Simulation summary

- AlV3 (P4/mmm): DFT-r2SCAN elastic modulus C13 118.3 GPa, elastic modulus C33 251.7 GPa, elastic modulus C44 71.61 GPa, Hill-averaged Poisson ratio 0.300, polycrystalline longitudinal elastic wave velocity vl 7.092 km/s, S-wave velocity of the polycrystalline material 3.792 km/s
- CoPd3 (P4/nmm): DFT-r2SCAN elastic modulus C13 175.8 GPa, elastic modulus C33 231.2 GPa, elastic modulus C44 84.40 GPa, maximum site-projected spin moment 2.152 μ_B, Hill-averaged Poisson ratio 0.360, polycrystalline longitudinal elastic wave velocity vl 4.819 km/s; vs experiment: CoPd3 (alloy, Fm-3m): ordered moment 2 μB (for Co, neutron diffuse scattering)
- Mn2Ru4SiGe (P4/mmm), on the lattice of Mn2Co4SiGe: DFT-PBEsol elastic modulus C13 401.0 GPa, elastic modulus C33 667.5 GPa, elastic modulus C44 262.1 GPa, maximum site-projected spin moment 2.719 μ_B, Hill-averaged Poisson ratio 0.320, polycrystalline longitudinal elastic wave velocity vl 8.082 km/s
- Fe5MnPt4 (P4/mmm): DFT-r2SCAN elastic modulus C13 145.6 GPa, elastic modulus C33 237.2 GPa, elastic modulus C44 108.6 GPa, maximum site-projected spin moment 3.595 μ_B, Hill-averaged Poisson ratio 0.307, polycrystalline longitudinal elastic wave velocity vl 4.725 km/s
- F6GeMo (R-3): DFT-PBEsol elastic modulus C13 10.95 GPa, elastic modulus C33 32.70 GPa, elastic modulus C44 21.39 GPa, maximum site-projected spin moment 1.245 μ_B, Hill-averaged Poisson ratio 0.080, polycrystalline longitudinal elastic wave velocity vl 2.588 km/s
- BiSeTeTl (P-6m2): DFT-r2SCAN elastic modulus C13 24.36 GPa, elastic modulus C33 53.37 GPa, elastic modulus C44 19.26 GPa, Hill-averaged Poisson ratio 0.291, polycrystalline longitudinal elastic wave velocity vl 2.737 km/s, S-wave velocity of the polycrystalline material 1.487 km/s
- Mg3STe3Zn (R3m): DFT-PBEsol elastic modulus C13 28.30 GPa, elastic modulus C33 75.08 GPa, elastic modulus C44 12.63 GPa, median optical excitation energy 4.897 eV, Hill-averaged Poisson ratio 0.340, polycrystalline longitudinal elastic wave velocity vl 4.014 km/s
- La2O6PbSr (R-3): DFT-r2SCAN elastic modulus C13 35.91 GPa, elastic modulus C33 117.0 GPa, elastic modulus C44 33.52 GPa, Hill-averaged Poisson ratio 0.284, polycrystalline longitudinal elastic wave velocity vl 4.640 km/s, S-wave velocity of the polycrystalline material 2.550 km/s
- AsBaNa (P-62m): DFT-PBEsol elastic modulus C13 20.58 GPa, elastic modulus C33 69.08 GPa, elastic modulus C44 26.59 GPa, Hill-averaged Poisson ratio 0.225, polycrystalline longitudinal elastic wave velocity vl 3.786 km/s, S-wave velocity of the polycrystalline material 2.255 km/s
- Co2CuW (I4/mmm): DFT-PBEsol elastic modulus C13 239.5 GPa, elastic modulus C33 375.0 GPa, elastic modulus C44 165.3 GPa, Hill-averaged Poisson ratio 0.314, polycrystalline longitudinal elastic wave velocity vl 5.772 km/s, S-wave velocity of the polycrystalline material 3.006 km/s
- BeNa2P2Pb (P3m1): N12 elastic modulus C13 10.94 GPa, elastic modulus C33 49.33 GPa, elastic modulus C44 3.26 GPa, Hill-averaged Poisson ratio 0.310
- Cd4S5Zn (I-4m2): DFT-PBEsol elastic modulus C13 57.60 GPa, elastic modulus C33 82.05 GPa, elastic modulus C44 28.53 GPa, median optical excitation energy 5.628 eV, Hill-averaged Poisson ratio 0.362, polycrystalline longitudinal elastic wave velocity vl 4.380 km/s